Simulation summary

At the vdW-DF3-opt2 level, Nb1 W1 in Cmmm shows a V/N of 17 Å3/atom.

At the PBE0 level, Be2 Cd4 Hg1 Mg1 Te8 in Imm2 shows a theoretical lowest direct bandgap of 2.340 eV.

At the r2SCAN meta-GGA level, Pt4 Te1 in P-421c (remark: doubtful: the average over energy may be far from the value at the Fermi level itself, and can even change the other way) shows a DOS near E_F (about ±0.2 eV) of 0.496 states/eV per atom.

At the r2SCAN+D3(BJ) level, P2 S1 Se1 Te1 in C2/m (remark: doubtful: it includes the strain energy of another functional's geometry) shows a formation enthalpy of 0.0 eV atom⁻¹.

According to HSE06 hybrid DFT, Fe6 Ge1 Mn1 in P-6m2 (+3.6% uniaxial strain along [11-20], other dimensions held) has a theoretical band-gap energy of 0.0 eV.

According to HSE06+BSE, Br2 H1 K1 in R-3m has a binding energy of the lowest zero-momentum exciton of 1.204 eV, an optical gap (lowest bright exciton) of 4.421 eV and a n_BSE(589 nm) of 1.779.

Experiment gives FeS (P-62c) a volume of 15.08 Å³/atom (294 K, diffraction). According to DFT (PBEsol), FeS (iron(II) sulfide) in P63/mmc has a V/N of 12 Å3/atom.

At the HSE06 hybrid DFT level, Ru1 V7 in I4/mmm shows a formation enthalpy of -0.2 eV atom⁻¹.

At the rMS-RPBEl level, LaIrCoSi2 in I-4m2 shows a formation enthalpy of -0.9 eV atom⁻¹.

Experimentally, unstrained SiO2 (amorphous, fused quartz) has a density of 2200 kg/m³ (298 K). According to r2SCAN meta-GGA, moganite (silica) (-1.6% biaxial strain in the (010) plane) has a cell length a of 13.59 Å, a b-axis length of 4.863 Å, a lattice parameter c of 8.584 Å, a mass per unit volume of 2.713 g/cm3, a mean nearest-neighbor separation of 1.611 Å and a smallest first-neighbour distance of oxygen of 1.610 Å.

At the HSE06 hybrid DFT level, CoAu7 in Fm-3m (remark: not the ground state) shows an incompressibility of 145 GPa.

At the PET-MAD-S 1.6+D3(BJ) (machine-learned potential) level, Au1 Br3 Fr4 in Cmmm (remark: doubtful: it relaxed to a cell whose proportions differ from the given one's by over 8%; without LO-TO splitting) shows a highest-frequency Γ mode without LO–TO splitting of 73 cm-1.